| Compound | Symmetry | System | Functional | Remark | Result | expt. |
|---|---|---|---|---|---|---|
| Ni8GdP5 | Pmmn | - | PBE+U | - | volume 12.5 Å³ per atom | - |
| Cu2GaAlO4 | P-3m1 | - | SevenNet-l3i5 (machine-learned potential) | - | lowest optical phonon at the zone centre (negative if imaginary) 61.02 cm⁻¹ | - |
| CuAlCl4 (cuprous aluminum chloride) | P2/m | - | LDA | doubtful | hole mass (harmonic mean over directions) 4.666 m_e | - |
| TiZr3Hf3N7 | I4mm | - | PBE | - | lattice constant a 3.207 Å; lattice constant c 31.66 Å; density 9.744 g/cm³; mean distance to the nearest neighbour 2.227 Å | - |
| Fe | Fm-3m | - | SCAN | - | density of states within about 0.2 eV of the Fermi level 0.819 states/eV per atom; mean Fermi velocity 4.333 10⁵ m/s; spin polarisation near the Fermi level -67.12 % | - |
| Ti2PbCaO6 | Pmm2 | - | PBE | - | bulk modulus 72 GPa | - |
| MgSnSTe | R3m | -1.5% biaxial strain in the (0001) plane, other dimensions held | r2SCAN+rVV10 | - | mean distance to the nearest neighbour 2.791 Å; shortest distance from Te to its first shell of neighbours 3.015 Å; longest distance from Te to its first shell of neighbours 3.078 Å | - |
| CuAu-ordered AlGaN2 | - | - | r²SCAN | - | energy of formation -1.17 eV per atom | - |
| ZrHfN2 | Pmmn | - | r²SCAN | - | density of states within about 0.2 eV of the Fermi level 0.258 states/eV per atom | - |
| Zn3Ge2 | P4/mbm | at 8 GPa | PBE | - | volume 16.4 Å³ per atom | - |
| MoW | Cmmm | - | EAM (force field) | - | energy relative to the Cmm2 structure 2.52 meV/atom | - |
| CoTa | P-6m2 | - | PBEsol | - | net moment 0.38 μB per atom | - |
| FePI | Pmn21 | - | SevenNet-0 (machine-learned potential) | - | volume 18.2 Å³ per atom | - |
| rutile SnO2 | P42/mnm | - | PBE | - | bulk modulus 171 GPa | bulk modulus = 212.3 GPa (single crystal, 298 K, ultrasonic pulse superposition) |
| Bi4S3Te3 | Cm | +2.4% biaxial strain in the (100) plane | r2SCAN+D3(BJ) | - | calculated band gap 0.50 eV | unstrained Bi2Te1.5S1.5 (alloy, R-3m): band gap = 0.2 eV (ARPES at 10-80 K) |
| PdCo2RuSi8 | P2/m | - | PBEsol | - | volume 13.8 Å³ per atom | - |